DFT results

- Ba3Y4O9 in R3: PBEsol0 calculated max. energy gap near E$_F$ 5.544 eV, calculated energy gap between occupied and unoccupied states 5.544 eV [experiment: band gap = 5.59 eV (powder, diffuse reflectance)]
- SrMgAgAl$_2$ in Imm2, neutral Sr vacancy, 25-atom cell: mBEEF average DOS within approximately ±0.4 eV of the Fermi level 0.470 states/eV per atom
- KNaZnCdBiSb in Cm: r²SCAN unit cell dimension a 8.188 Å, b-axis length 4.735 Å, length of lattice vector c 9.287 Å, crystal density 5.264 g/cm3, mean nearest-neighbor separation 2.977 Å, average distance between Cd and its 7 nearest neighbours 3.047 Å
- Mg2Ga5 in I4/mmm, Cu substituting for Mg, 1 in 12: r²SCAN+SOC average DOS within approximately ±0.4 eV of the Fermi level 0.246 states/eV per atom
- SrBi$_2$O$_4$ in C2/m, Ru-for-Bi substitution (site 2 of 2), 1 in 8: LDA net spin magnetization integrated over the cell 0.999 μB, highest spin moment of any atom 0.682 μB
- Li$_2$MgZrSe$_4$ in P2/m: r²SCAN unit cell dimension a 6.675 Å, b-axis length 3.864 Å, length of lattice vector c 6.741 Å
- SrBiBS$_4$ in C2/m, (001) slab, 14.6 Å film: HSE12 (remark: doubtful: it includes the strain energy of another functional's geometry) specific surface energy 0.05 J m-2
- monoclinic Ba$_2$BiSbO$_6$, (010) slab, 6.0 Å film: r²SCAN+D4 calculated energy band gap 2.84 eV
- HfZr2SnS8 in P3m1, Br substituting for S (site 1 of 8), 1 in 24: HSE06+D3(BJ) calculated energy gap between occupied and unoccupied states 0.000 eV
- IrNiCuAl, (110) thin film, about 8 Å thick, with Pt for the outermost Al: LDA average DOS within approximately ±0.2 eV of the Fermi level 1.076 states/eV per atom
- NbCo$_3$C$_4$ in Pm$\bar{3}$m: PBEsol+DMFT largest screened d-shell local moment in the paramagnetic phase 0.069 μB, largest unscreened (instantaneous) d-shell local moment 1.594 μB, effective mass enhancement 1.188
- TiVRuSi$_2$ in Pmc2$_1$: r²SCAN average distance between V and its 15 nearest neighbours 2.870 Å
- TaWS2Se2 in R3m, As substituting for S (next to 3 W), 12.5% As: r²SCAN+D3(BJ) (remark: doubtful: the cells may differ in a second way, such as a distortion that only some of them made, so their differences needn't come from the stated change) average DOS within approximately ±0.4 eV of the Fermi level 0.446 states/eV per atom
- Ti$_4$Mo$_3$ in C2/m, (110) slab, 8.0 Å film: HSEsol average DOS within approximately ±0.2 eV of the Fermi level 0.783 states/eV per atom
- Hf4AuS8 in I-4m2, neutral Au interstitial, 26-atom cell: GGA-PBEsol average DOS within approximately ±0.4 eV of the Fermi level 0.321 states/eV per atom
- V5Cr4Zn in P4/mmm, (101) surface, 11.4 Å film: HSE12s average DOS within approximately ±0.2 eV of the Fermi level 0.588 states/eV per atom
- Ba$_8$Pd$_3$Cu in R$\bar{3}$m, neutral Pd interstitial, 24-atom cell, from the pure elements: r²SCAN+D3(BJ)-ATM+SOC (remark: doubtful: it includes the strain energy of another functional's geometry) formation enthalpy -0.98 eV
- MnFe2Co in Pmm2, (110) surface, 10.2 Å film: MEAM (force field) specific surface energy 2.07 J m-2
- LaPt2Zn2 in I4/mmm, (100) surface, 4.0 Å film: HSE (remark: doubtful) average DOS within approximately ±0.2 eV of the Fermi level 0.294 states/eV per atom
- Sc2Zn3Si in Fmmm, neutral Sc vacancy (next to 2 Sc, 4 Si and 8 Zn), 36-atom cell: HSE average DOS within approximately ±0.4 eV of the Fermi level 0.397 states/eV per atom
- YRh$_2$Zn$_4$ in P4$_2$/mnm, (100) slab, 11.0 Å film: HSE E$_{vac}$ − E$_F$ 3.97 eV
- Y2Ni8InSnAl4 in C2/m: r²SCAN ΔE$_f$ -0.40 eV per atom
- bixbyite indium(III) oxide in Ia$\bar{3}$, Ni-for-In substitution (site 1 of 2), 1 in 16: r²SCAN+rVV10 net spin magnetization integrated over the cell 3 μB, highest spin moment of any atom 2.060 μB
- FrYO$_2$ in P6$_3$/mmc, (11$\bar{2}$0) slab, 8.9 Å film: HISS E$_{vac}$ − E$_{CBM}$ 0.81 eV
- LiAlS2 in I-42d: r²SCAN ΔE$_f$ -1.50 eV per atom
- Zr$_2$Nb$_2$CN$_3$ in R3m, (11$\bar{2}$0) slab, 6.4 Å film: GGA-PBEsol specific surface energy 2.88 J m-2
- Rh$_5$Ni$_4$ in I4/mmm, (001) slab, 3.6 Å film: HSE (remark: doubtful: it includes the strain energy of another functional's geometry) specific surface energy 1.94 J m-2
- Ag2SiTe3 in Cmc21: r²SCAN ΔE$_f$ -0.10 eV per atom
- Co7NiCu4 in P3m1: EAM (force field) incompressibility 154 GPa
- Ag$_2$AlGaS$_2$Te$_2$ in C2: r²SCAN (remark: doubtful: two programs disagree under PBEsol) directionally averaged hole effective mass (harmonic mean) 0.554 m0
- MgYPt4Al2, (11-20) film, about 9 Å thick (on the ordered crystal's own axes), with Cd for the outermost Mg: HSE calculated energy band gap 0.00 eV
- Zr$_3$TaN$_2$ in Cmcm, neutral interstitial O atom, 24-atom cell: vdW-DF3-opt2 average DOS within approximately ±0.4 eV of the Fermi level 0.463 states/eV per atom